Simulation summary

MnCo₂Sn₄ in R3̄m
functional: HSE06
DOS within ~0.2 eV of E_F: 0.221 states/eV per atom

Al in Fm-3m
functional: PBEsol
DOS within ~0.2 eV of E_F: 0.383 states/eV per atom
average Fermi velocity: 14.87 10⁵ m/s
free-carrier plasma energy averaged over all directions: 12.41 eV
direction-averaged ρλ: 5.076 10⁻¹⁶ Ω m²
lab value: plasma energy = 14.98 eV, product of resistivity and mean free path = 7.6 10⁻¹⁶ Ω m² (single crystal, by Fuchs' model, residual resistivity against thickness)

TaRuNiCu in Pmmm, -2.4% biaxial strain in the (001) plane
functional: LAK
DOS within ~0.2 eV of E_F: 0.173 states/eV per atom
average Fermi velocity: 4.393 10⁵ m/s

MgIr2Ga in P4/mmm, +1.5% biaxial strain in the (100) plane
functional: SCAN+rVV10
DOS within ~0.2 eV of E_F: 0.277 states/eV per atom
average Fermi velocity: 8.866 10⁵ m/s
E(ε) − E(0): 7.625 meV atom⁻¹
average in-plane stress (tensile positive): 5.913 GPa

Zn₂SeTe in Pmmn
functional: r²SCAN
DOS within ~0.2 eV of E_F: 0.235 states/eV per atom

Lu₃TlC in Pm3̄m
functional: WC
DOS within ~0.2 eV of E_F: 0.116 states/eV per atom

BaAgGa₃ in I4̄m2, in the BaMgGa₃ lattice
functional: PBEsol
DOS within ~0.2 eV of E_F: 0.434 states/eV per atom

LuY₂Cu in P4/mmm
functional: TM
DOS within ~0.2 eV of E_F: 1.455 states/eV per atom
average Fermi velocity: 2.468 10⁵ m/s

CsKIn₂Pb₂ in P4mm
functional: HSE06
remark: doubtful
DOS within ~0.2 eV of E_F: 0.106 states/eV per atom

TiRh₅ in Cmmm, P = 15 GPa
functional: HISS
DOS within ~0.2 eV of E_F: 0.551 states/eV per atom

V₄MoAl in P4/mmm
functional: HSE06
DOS within ~0.2 eV of E_F: 0.493 states/eV per atom

RuCoNiAl₃ in P4mm, biaxially strained by -2% in the (001) plane
functional: HSE12
DOS within ~0.2 eV of E_F: 0.176 states/eV per atom
E(ε) − E(0): 12.88 meV atom⁻¹
average in-plane stress (tensile positive): -8.914 GPa

IrPt3 in P4/mmm
functional: r²SCAN
DOS within ~0.2 eV of E_F: 1.528 states/eV per atom
free-carrier plasma energy averaged over all directions: 7.222 eV
ħω_p,ab: 7.605 eV
intraband plasma energy for polarisation parallel to the c axis: 6.387 eV
direction-averaged ρλ: 4.769 10⁻¹⁶ Ω m²
basal-plane resistivity scaling figure of merit (ρ_0λ): 4.298 10⁻¹⁶ Ω m²

FeRhCu4 in Amm2
functional: PBEsol
DOS within ~0.2 eV of E_F: 0.641 states/eV per atom
spin polarisation in the vicinity of the Fermi level: -44.33 %
modulus of rigidity (Hill average): 58.67 GPa
Hill-averaged Young's modulus: 159.2 GPa
largest single-site spin moment (m_max): 2.790 μB
ν (Hill average): 0.356

Mg₄PtAgGe₂ in P6̄m2
functional: r²SCAN
DOS within ~0.2 eV of E_F: 0.327 states/eV per atom

rock-salt HfN in Fm-3m
functional: r2SCAN+D3(BJ)-ATM+SOC
DOS within ~0.2 eV of E_F: 0.288 states/eV per atom
average Fermi velocity: 11.14 10⁵ m/s
free-carrier plasma energy averaged over all directions: 9.248 eV
direction-averaged ρλ: 6.726 10⁻¹⁶ Ω m²
lab value: HfN (Fm-3m): plasma energy = 8.09 eV (film, 295 K, Drude-Lorentz fit to published optical spectra)